First-principles data

* B2 IrY: PBE average volume per atom 20 Å³/atom [measured: volume 19.65 Å³/atom (diffraction)]
* FeTe2O5Br (space group #14): r²SCAN (remark: in its own antiferromagnetic order) net magnetization 0.0 μ_B/atom
* defect chalcopyrite In2HgSe4: HSE06 unit cell dimension a 5.959 Å, c 11.699 Å [measured: a = 5.764, c = 11.8 Å (defect chalcopyrite, 298 K)]
* CsCl-type CsBr (space group #221): PBE NAC-corrected ω_max at Γ 99.6 1/cm, LO phonon frequency at Γ 99.6 1/cm [measured: zone-centre LO phonon 112 cm⁻¹ (infrared reflectivity oscillator fit)]
* Ta2Mn3O8 (space group #88): RPBE (remark: in its own antiferromagnetic order) net magnetization 0.0 μ_B/atom
* Ag3PO4 (space group #218), with r2SCAN cell and atomic positions: CAM-B3LYP calculated minimum direct energy gap 5.14 eV
* scheelite-type ZrGeO4: r²SCAN+D4 average volume per atom 10 Å³/atom [measured: volume 10.41 Å³/atom (diffraction)]
* zinc blende CdSe (space group #216): rVV10 elastic constant C33 55.9 GPa, elastic constant C44 19.5 GPa, elastic constant C66 19.5 GPa
* RbAuI3 (space group C2/m), on the r2SCAN+rVV10 structure: QSGW with the vertex calculated band gap 1.2 eV [measured: band gap 1.11 eV (distorted double perovskite, monoclinic, powder absorption spectroscopy)]
* VMg2BiO6 (space group #62): HSE06+D3 unit cell dimension a 12.079 Å, cell length b 5.399 Å, c 7.836 Å
* Pd3Li2B (space group #212): PBE0 unit cell dimension a 6.774 Å [measured: a = 6.753 Å]
* hcp Ho (space group P63/mmc): PBE+D3 (remark: 4f moments left out) spin moment of holmium 0.00 Bohr magnetons [measured: ordered moment 9.7 μB (for Ho, neutron diffraction)]
* perovskite ZnKF3 (space group #221): r²SCAN0 (remark: of the electrons alone, at long wavelengths) optical index n 1.46, birefringence Δn 0.000 [measured: refractive index 1.53 (at 589 nm)]
* Cu2PbO2 (space group #15): vdW-DF2 calculated minimum direct energy gap 1.02 eV [measured: band gap 1.7 eV (powder, optical measurement)]
* spherocobaltite (CoCO3): HSE06+D3 (remark: D3 may have made this false) calculated band gap 4.4 eV
* alpha-Pt2Si: PBEsol average volume per atom 15 Å³/atom [measured: volume 15.49 Å³/atom (diffraction)]
* kesterite ZnCu2GeS4 (space group #82): rev-vdW-DF2 calculated minimum direct energy gap 0.52 eV [measured: band gap 2.07 eV (300 K, optical transmission)]
* Os4CeP12 (space group #204): optB88-vdW unit cell dimension a 8.153 Å [measured: a = 8.063 Å (X-ray diffraction)]
* KZn4B3O9 (space group #13), with r2SCAN cell and atomic positions: G₀W₀@HSE06 calculated minimum direct energy gap 6.48 eV
* CdYCsSe3 (space group #63): r²SCAN+D4 average volume per atom 32 Å³/atom [measured: volume 30.91 Å³/atom (153 K, diffraction)]
* Fe2As (space group P4/nmm): revPBE+D3 E_f -0.2 eV/atom
* Mo3Ni2O8 (space group #186): MS2 average volume per atom 11 Å³/atom
* β-FeB (space group Pnma): BEEF-vdW average volume per atom 8 Å³/atom [measured: volume 8.23 Å³/atom (300 K, diffraction)]
* cubic MnRbF3: LDA spin moment of manganese 4.00 Bohr magnetons